At the DFT-HSE06 level, orthorhombic Mg2Ge [#62] shows a calculated energy gap of 0.00 eV. In the lab, Mg2Ge (Fm-3m) shows a band gap of 0.57 eV (optical indirect gap). According to DFT-HSE06, trigonal Sn3I4Br2 [#164] has a calculated energy gap of 2.26 eV. According to DFT-HSE06, monoclinic TlMgFeCl5 [#15] has a calculated energy gap of 3.65 eV. According to DFT-HSE06, CaNiRuAs2 [I-4m2] has a calculated energy gap of 0.00 eV. At the DFT-HSE06 level, monoclinic Ba6BiSb2As [#14] shows a calculated energy gap of 1.19 eV. According to DFT-HSE06, C6H6CoNO3P [P-1] has a calculated energy gap of 3.96 eV. At the DFT-r2SCAN level, TaMn2Al5 [I4/mmm] shows a calculated energy gap of 0.00 eV. At the DFT-HSE06 level, ZrIrP [P-62m] shows a calculated energy gap of 0.00 eV. At the DFT-HSE06 level, trigonal KTb(SeO4)2 [#147] (remark: 4f levels left out) shows a calculated energy gap of 6.05 eV. At the GW (G0W0 from r2SCAN) level, orthorhombic KNaSe [#62] shows a calculated energy gap of 4.15 eV. At the DFT-HSE06 level, monoclinic C8H9NO6 [#7] shows a calculated energy gap of 5.10 eV. According to DFT-HSE06, tetragonal FePO4 [#82] has a calculated energy gap of 4.48 eV. According to DFT-HSE06, TlGeSbO6 [P-31c] has a calculated energy gap of 2.25 eV. At the DFT-HSE06 level, Sr4Hf3SnO12 [P-1] shows a calculated energy gap of 5.93 eV. According to DFT-HSE06, triclinic MnIn2CrO6 [#1] has a calculated energy gap of 2.57 eV. At the DFT-HSE06 level, tetragonal Rb2KCdBr5 [#140] shows a calculated energy gap of 4.06 eV.